How well do first-principles methods describe Gd3Pd7P4 (C2/m)?

### Volume
| source | value | notes |
|---|---|---|
| PBE+U | 17.15 Å³/atom | calculated |
| r²SCAN | 16.86 Å³/atom | calculated |
| expt. | 16.67 Å³/atom | 293 K, diffraction |